Simulation summary

With r²SCAN+SOC, we obtain for the (110) MgPtRhSc surface (space group #216) (thickness t = 4.5 Å) a work function φ of 4.0 eV.
Calculations on a (10-11)-cut slab of In4IrRh2 (approximately 8 Å thick, indexed in the unit cell of the ordered structure) with LDA yield an electronic DOS in a window of about ±0.2 eV centered on the Fermi energy of 0.645 states/eV per atom.
Calculations on a substitutional Ga impurity at the Al site (12-fold site) in Al11Sr3 (space group #12) (1 in every 22 substituted) with r²SCAN yield a unit-cell parameter a of 13.90 Å, a unit-cell edge length b of 10.38 Å, a c-axis length of 4.470 Å, an average distance from the dopant site to its 12 nearest neighbors of 3.157 Å and a ΔV/V (per-atom volumes) of 0.174 %.
With rev-vdW-DF2, we obtain for a substitutional Mo impurity at the Si site in A15 SiV3 (space group #223) (1 in every 8 substituted) an electronic DOS in a window of about ±0.4 eV centered on the Fermi energy of 1.139 states/eV per atom.
With GAM, we obtain for a neutral missing Sc atom in O2ScSn (space group #166) (vs. pure elements, 28 atoms/cell) (remark: doubtful: it includes the strain energy of another functional's geometry) a defect formation energy of 6.6 eV.
With GGA-PBEsol, we obtain for AlC3Ti4 (space group #194) an electronic DOS in a window of about ±0.4 eV centered on the Fermi energy of 0.285 states/eV per atom.
With GW (G0W0 from HSE06), we obtain for a substitutional O impurity at the F site (next to 8 F, 1 La, 1 Na and 2 Sr) in F6LaNaSr (space group #143) (O doping level: 8.33%) a calculated E_LUMO − E_HOMO of 6.096 eV.
With GGA-PBEsol, we obtain for the (11-20) 1T-PdSe2 surface (space group #164) (thickness t = 5.6 Å) a work function φ of 5.2 eV. As measured, PdSe2 (puckered pentagonal layered, Pbca) has a work function of 4.88 eV (film, 20 layers, Kelvin probe force microscopy).
Calculations on the (100) surface of Mn2CoAl2B2 (space group Cmmm) (5.7 Å film) with HSE12s (remark: doubtful: it includes the strain energy of another functional's geometry) yield a surface energy per unit area of 0.5 J m-2.
With WC, we obtain for the (100) surface of Cu2ZnO3 (space group Pmmn) (5.9 Å film) an electronic DOS in a window of about ±0.2 eV centered on the Fermi energy of 0.782 states/eV per atom.
With PET-OMat-S (machine-learned potential), we obtain for AlCoCu3Ta (space group #160) (remark: doubtful: the cell and its end members may not have kept one structure) a mixing energy relative to TaAlCo4 and TaAlCu4 in the F-43m structure of -12.37 meV atom⁻¹.
With r²SCAN+D3(BJ)-ATM, we obtain for a substitutional Br impurity at the Te site (site 1 of 4) in In8SSe3Te4 (space group #156) (1 in every 12 substituted) (remark: doubtful) an energy of substitution of 0.2 eV.
Calculations on the (11-20) surface of Co4NiCu2 (space group R3m) (3.7 Å film) with r²SCAN+rVV10 yield an electronic DOS in a window of about ±0.2 eV centered on the Fermi energy of 0.614 states/eV per atom and a maximum site-projected spin moment of 2.135 μB.
With HSE06, we obtain for a substitutional Ti impurity at the In site in Al2GaInP4 (space group #38) (1 in every 4 substituted) (remark: doubtful) a calculated largest gap near EF of 1.533 eV.
With GGA-PBEsol, we obtain for the (001) GaGeMn surface (space group #139) (thickness t = 17.2 Å) a work function φ of 4.8 eV.
With r²SCAN, we obtain for Al3CrLa2 (space group #194) an electronic DOS in a window of about ±0.4 eV centered on the Fermi energy of 0.586 states/eV per atom, a spin polarisation in the vicinity of the Fermi level of 9.55 % and a maximum site-projected spin moment of 3.747 μB.